When In₂GaAlP₃Sb (Cm) (-1% biaxial strain in the (001) plane) is calculated with HSE06, the lowest optical phonon at the zone centre (negative if imaginary) is 61.79 cm⁻¹.
We ran r2SCAN on RbCdSbBr₃Cl₃ (P1) (+1.6% uniaxial strain along [100]) and found that its lattice constant a is 7.141 Å, its lattice constant b is 7.049 Å, its lattice constant c is 7.325 Å, its density is 3.469 g/cm³, its mean distance to the nearest neighbour is 2.767 Å and its shortest distance from Sb to its first shell of neighbours is 2.667 Å.
We ran r²SCAN+D3(BJ) on SbP5 (Cm) and found that its lowest optical phonon at the zone centre (negative if imaginary) is 81.22 cm⁻¹, its mean lattice thermal conductivity at 300 K is 12.58 W/(m K) and its mean lattice thermal conductivity at 300 K with a single isotope of each element is 12.67 W/(m K).
When Ag₂GeTe₃ (Imm2) is calculated with PET-OMat-S (machine-learned potential) (remark: metallic, and in good metals electrons carry most of the heat; the lattice part leaves out scattering by electrons, so may be too high), the lowest optical phonon at the zone centre (negative if imaginary) is 27.46 cm⁻¹, the mean lattice thermal conductivity at 300 K is 1.151 W/(m K) and the mean lattice thermal conductivity at 300 K with a single isotope of each element is 1.155 W/(m K).
We ran SOGGA on PtCu₃Al₄ (P4/mmm) and found that its energy of formation is -0.38 eV/atom.
We ran PBEsol on Ga₄AlSb₅ (Imm2) (remark: doubtful: the gap is so narrow that the bands may be inverted) and found that its hole mass (harmonic mean over directions) is 0.046 m_e.
We ran rev-vdW-DF2 on K5H3F2 (C2/m) and found that its energy of formation is -1.22 eV/atom.
We ran PBEsol on MgCd₂Se₃ (P3m1) and found that its volume is 27.5 Å³/atom.
We ran PBEsol on Al₂RuGa₃ (R3̄m) (on the lattice of Mg2RuGa3) and found that its density of states within about 0.2 eV of the Fermi level is 0.552 states/eV per atom, its Drude plasma energy (mean over directions) is 4.797 eV, its Drude plasma energy (in the basal plane) is 5.202 eV, its Drude plasma energy (along c) is 3.862 eV, its resistivity times mean free path, ρλ (mean over directions) is 11.18 10⁻¹⁶ Ω m² and its resistivity times mean free path, ρλ (in the basal plane) is 9.648 10⁻¹⁶ Ω m².
When NbV2Mo3 (C2/m) is calculated with r2SCAN, the volume is 15.2 Å³/atom.
We ran r2SCAN on Ag₂Si (R3̄m) and found that its density of states within about 0.2 eV of the Fermi level is 0.227 states/eV per atom, its Drude plasma energy (mean over directions) is 5.565 eV, its Drude plasma energy (in the basal plane) is 6.060 eV, its Drude plasma energy (along c) is 4.412 eV, its resistivity times mean free path, ρλ (mean over directions) is 15.43 10⁻¹⁶ Ω m² and its resistivity times mean free path, ρλ (in the basal plane) is 13.01 10⁻¹⁶ Ω m².
When MgPd₂Ag (P4/mmm) is calculated with PBEsol (remark: without LO-TO splitting), the top optical phonon is 277 cm-1.
When ScAlPAs (R3m) (-1% biaxial strain in the (11-20) plane) is calculated with HSE06, the calculated band gap is 1.54 eV.
We ran LC-ωPBE on LiNbPtZn (F4̄3m) and found that its volume is 14.0 Å³/atom.
We ran WC on GaBr₂I (P6₃/mmc) (-0.5% biaxial strain in the (11-20) plane) and found that its energy relative to the unstrained cell is 0.061 meV/atom and its mean in-plane stress, positive in tension is -0.051 GPa.
We ran PBEsol on NbS (P6̄m2) (+2% biaxial strain in the (10-10) plane) and found that its density of states within about 0.2 eV of the Fermi level is 0.627 states/eV per atom, its mean Fermi velocity is 5.735 10⁵ m/s, its energy relative to the unstrained cell is 12.97 meV/atom and its mean in-plane stress, positive in tension is 7.066 GPa.
We ran WC on Sr₃Ca₅N₄Se (Cm) (remark: doubtful: it includes the strain energy of another functional's geometry) and found that its energy of mixing from Ca8N4Se and Sr8N4Se in the F-43m structure is -19.68 meV/atom.
We ran r²SCAN+D3(BJ)-ATM on YScCu₂O₂Te₂ (P4mm) and found that its static permittivity is 25.1.
We ran LDA on Ba₂PtCu (Amm2) and found that its volume is 27.7 Å³/atom.
We ran PBEsol on AgAuN₄Te₂ (P1̄) (+0.75% uniaxial strain along [010]) and found that its calculated band gap is 0.42 eV.
When TiPt₃S₃Se₅ (Pm) is calculated with rVV10, the lowest optical phonon at the zone centre (negative if imaginary) is -27.77 cm⁻¹.
When CsBrF2 (Pnnm) (+1% biaxial strain in the (010) plane) is calculated with r2SCAN, the static permittivity is 5.2.
We ran r2SCAN on Ga₃YN₄ (R3m) and found that its density is 5.683 g/cm³, its mean distance to the nearest neighbour is 1.979 Å, its lattice constant a is 3.299 Å, its lattice constant c is 32.94 Å and its mean distance from the Y site to its 4 nearest neighbours is 2.185 Å.
When MgGeN₂ (R3m) (+1% biaxial strain in the (10-10) plane) is calculated with LDA (remark: doubtful: the gap is so narrow that the bands may be crossed or inverted), the calculated smallest direct gap is 0.114 eV. As measured, MgGeN2 (Pna21) has a band gap of 4.28 eV (film, optical transmittance).
When B1 AlN is calculated with LDA, the energy relative to the wurtzite structure is 80.74 meV/atom.
When KCdSbCl₆ (P312) is calculated with r2SCAN, the lattice constant a is 6.884 Å, the lattice constant c is 6.789 Å, the density is 2.896 g/cm³, the mean distance to the nearest neighbour is 2.703 Å, the shortest distance from Cl to its first shell of neighbours is 2.643 Å and the longest distance from Cl to its first shell of neighbours is 2.672 Å.
When SnBrI (C2/m) (on the lattice of PbBrI) is calculated with rVV10 (remark: without LO-TO splitting), the top optical phonon is 130 cm-1.
We ran SOGGA on HgPb₂ZnTe₄ (C2/m) and found that its volume is 28.3 Å³/atom.
When Sc₂Al₂AsS₃ (Imm2) is calculated with PBEsol, the volume is 17.7 Å³/atom.
We ran PBEsol+DMFT on NiCoO₂ (R3̄m) (+1.2% biaxial strain in the (0001) plane) and found that its calculated band gap is 0.00 eV.
When Cs2VI3F (Immm) (+3% uniaxial strain along [010]) is calculated with HISS (remark: without LO-TO splitting), the top optical phonon is 312 cm-1.
When InAl₄P₃As₂ (Imm2) (-3.6% biaxial strain in the (001) plane) is calculated with HSE06, the calculated smallest direct gap is 2.279 eV, the energy relative to the unstrained cell is 23.73 meV/atom and the mean in-plane stress, positive in tension is -4.891 GPa.